Calculated properties

ZrHf$_3$O$_8$ (P$\bar{4}$m2), +1.6% biaxial strain in the (100) plane, other dimensions held; PBE0@PBE; calculated direct gap E$_g$,dir 7.033 eV
In$_2$Sc$_3$N$_5$ (R$\bar{3}$m); PBE; formation energy per atom -0.99 eV atom⁻¹
cubic perovskite ZnRbF$_3$ (Pm$\bar{3}$m), +0.75% shear strain between [110] and [001]; HSE06@PBE; calculated direct gap E$_g$,dir 7.456 eV
Sr2MgWO6 (I4/m); PBE0; calculated E$_g$ 5.11 eV; vs experimental value: optical gap 3.6 eV (onset of absorption, approximate)
O1-TiLiS$_2$; PET-OMat-S (machine-learned potential); volume per atom 15.9 Å³/atom; vs experimental value: volume 16.03 Å³/atom (diffraction)
cinnabar CdTe (P3$_2$21), on the lattice of HgTe; PET-OMAD-S (machine-learned potential) (remark: doubtful); lowest Γ-point phonon frequency excluding acoustic modes (imaginary reported as negative) 13.20 cm^-1
WCr3O12 (Pm), +3% biaxial strain in the (001) plane, other dimensions held; rVV10; strain energy E$_s$ 7.455 meV/atom; average in-plane stress (tensile positive) 2.963 GPa
Pb4HfZrSn2O12 (Amm2), -1% biaxial strain in the (100) plane; PET-OMAD-S (machine-learned potential); volume per atom 13.8 Å³/atom
InBPAs (P3m1), +0.8% biaxial strain in the (10-10) plane; PBEsol; unit-cell parameter c 6.444 Å; ρ 4.988 g/cm^3; average nearest-neighbor distance 2.151 Å; min. In–1NN distance 2.456 Å; maximum first-shell bond length around indium 2.627 Å; ε$_{zz}$ (z normal to the (10$\bar{1}$0) plane) -0.553 %
GaInScN$_3$ (P3m1); PBEsol; calculated E$_g$ 1.53 eV
Ti$_2$CaSrO$_6$ (P4mm); PW91; calculated E$_g$ 1.89 eV
Zn$_3$Sc (P6$_3$/mmc); AM05; DOS within ~0.2 eV of E$_F$ 0.492 states/eV per atom
CoCl$_2$, 2D form; r2SCAN; formation energy per atom -1.03 eV atom⁻¹
SnGe$_2$SiO$_8$ (Imm2); r2SCAN; harmonic average of the effective mass of holes over crystal directions 1.337 m_e
SrCaSn2O6 (Fm-3m); LDA; calculated E$_g$ 1.44 eV
CuCaSi (P$\bar{6}$2m); PBEsol; bulk modulus B 78 GPa
2H-SiC; PBEsol (remark: without LO-TO splitting); maximum zone-center phonon frequency (no LO-TO splitting) 826 cm^-1; vs experimental value: SiC (3-layer polytype, F-43m): highest zone-centre phonon 795 cm⁻¹ (Raman)
NbOBrI, 2D form, -1.5% biaxial strain in its plane; HSE06@PBE; calculated direct gap E$_g$,dir 1.888 eV
CdGePAs (R3m); PBEsol; DOS within ~0.2 eV of E$_F$ 0.198 states/eV per atom
cubic AlN (F$\bar{4}$3m), -0.8% biaxial strain in the (110) plane; PET-OMAD-S (machine-learned potential); strain energy E$_s$ 1.864 meV/atom; average in-plane stress (tensile positive) -3.518 GPa
NiMo (P4/mmm), +0.8% biaxial strain in the (001) plane; rSCAN; DOS within ~0.2 eV of E$_F$ 0.957 states/eV per atom; average Fermi velocity 4.133 10⁵ m/s
In$_2$AsSb (C222); PBE; DOS within ~0.2 eV of E$_F$ 0.417 states/eV per atom
Ti3Cu2Al2 (I4mm); r2SCAN; lattice parameter a 2.865 Å; unit-cell parameter c 25.21 Å; ρ 5.209 g/cm^3; average nearest-neighbor distance 2.628 Å; min. Ti–1NN distance 2.702 Å; maximum first-shell bond length around titanium 2.870 Å
Co$_3$FeLi$_4$O$_8$ (R$\bar{3}$m); PBE; ρ 4.889 g/cm^3; average nearest-neighbor distance 1.980 Å; lattice parameter a 5.711 Å; unit-cell parameter c 14.01 Å; ⟨d⟩ from the Fe site to its 6 NNs 1.942 Å